At the PBEsol+SOC level, CaMgMnGa2 (P4/mmm) shows a N(E) within ~0.2 eV of E_F of 0.469 states/eV per atom, a maximum site-projected spin moment of 0.773 μB and a maximum absolute local orbital moment of 0.006 μB.
According to GGA-PBEsol, Ti3In5 (Pmmm) has a mean atomic volume of 19 A^3/atom.
At the SOGGA level, Cr3Sn (Pm-3n) shows a mean atomic volume of 13 A^3/atom.
At the rSCAN level, Ni2Cu2InSb (P-6m2) shows a N(E) within ~0.2 eV of E_F of 0.237 states/eV per atom.
At the PBEsol+DMFT level, Mn4FeGa (C2/m) shows a maximum dynamically screened moment of a d shell in the paramagnetic state of 1.518 μB, a maximum instantaneous local moment of a d shell of 2.487 μB and a quasiparticle mass enhancement of 2.863.
According to SOGGA, CoGa3 (P42/mnm) has a formation energy from the elements of -0.3 eV/atom. In the lab, it shows a formation enthalpy of -117.6 kJ/mol (powder, 298 K, direct synthesis calorimetry).
At the GGA-PBEsol level, TiPtSn (P6_3/mmc) shows a mean atomic volume of 17 A^3/atom. Measurements on TiPtSn (F-43m) find a volume of 19.48 Å³/atom (diffraction).
At the r²SCAN level, SBN50 (P2/m) ((100) plane strained biaxially by -1.2%) (remark: doubtful) shows a reciprocal of the direction-averaged inverse hole effective mass of 1.809 m₀.
According to BEEF-vdW, Mg4GaPb (Fd-3m) (remark: doubtful: it includes the strain energy of another functional's geometry) has a relative energy vs. P4/mmm ordering of -0.825 meV per atom.
According to SevenNet-l3i5 (machine-learned potential), Zr8Cu2FeNi (P422) (+3.6% [001]/[110] shear strain) has a ΔE vs. the undeformed cell of 1.229 meV per atom and a shear stress of 0.582 GPa.
At the GGA-PBEsol level, RbFeO6I (P312) (at a pressure of 20 GPa) (remark: doubtful: it relaxed to a cell whose proportions differ from the given one's by over 8%) shows a mean atomic volume of 12 A^3/atom.
At the GGA-PBEsol level, Mo3MnGa2C2 (P3m1) shows a formation energy from the elements of -0.2 eV/atom.
At the r²SCAN level, Rb2AgNiF6 (Fm-3m) shows a total magnetic moment per atom of 0.1 Bohr magnetons per atom.
At the GGA-PBEsol level, Fe2MnPd (Fm-3m) (at a pressure of 20 GPa) shows an avg. Fermi velocity v_F of 1.789 10⁵ m/s and a maximum site-projected spin moment of 2.380 μB.
At the MS-PBEl level, Sn3Hg3S2Te4 (Pm) (remark: doubtful: it includes the strain energy of another functional's geometry) shows a formation energy from the elements of -0.1 eV/atom.
At the LMBJ level, AlHf2NbO8 (I-4m2) shows a m_e* of 1.54 m₀.
According to MACE-MPA-0+D3(BJ) (machine-learned potential), HfZrTiSiS8 (I-4) has a formation energy from the elements of -1.2 eV/atom.
According to HSE12s, Ru (Fm-3m) has a mean atomic volume of 13 A^3/atom. When Ru (P63/mmc) is measured, the volume is 13.57 Å³/atom (diffraction).
According to PET-OMat-S (machine-learned potential), ZrTiFe2Ir2Al2 (P-4m2) has a G_VRH of 103.0 GPa, a VRH-averaged elastic modulus E of 262.7 GPa, an elastic stiffness c11 of 329.9 GPa, an elastic stiffness c12 of 127.5 GPa, an elastic stiffness c13 of 124.9 GPa and an elastic stiffness c33 of 334.5 GPa.
At the rev-vdW-DF2 level, thionyl dichloride (P2_1/m) shows a formation energy from the elements of -0.7 eV/atom.
According to r2SCAN+D3(BJ), C16H8Br2As2O2 (P21/c) (remark: doubtful: the cells may differ in a second way, such as a distortion that only some of them made, so their differences needn't come from the stated change) has a reciprocal of the direction-averaged inverse hole effective mass of 0.547 m₀.
According to DFT-LDA, SnGe2SiO8 (Cmmm) ([010] axis strained uniaxially by -1.6%) has a reciprocal of the direction-averaged inverse hole effective mass of 1.336 m₀.
According to PET-MAD-S 1.6 (machine-learned potential), Ge3Sn4C3 (R3m) (remark: without LO-TO splitting) has a highest-frequency Γ mode without LO–TO splitting of 1106 cm⁻¹.
At the r²SCAN level, In3AlP2Sb2 (P3m1) ((10-10) plane strained biaxially by +0.5%) shows a c-axis lattice parameter of 14.38 Å, a mass density of 4.851 g/cm^3, a mean distance to the closest neighbouring atom of 2.594 Å, a minimum distance from In to its nearest neighbors of 2.572 Å, a longest In–neighbour distance in the first coordination sphere of 2.843 Å and a (10-10) out-of-plane strain of -0.469 %.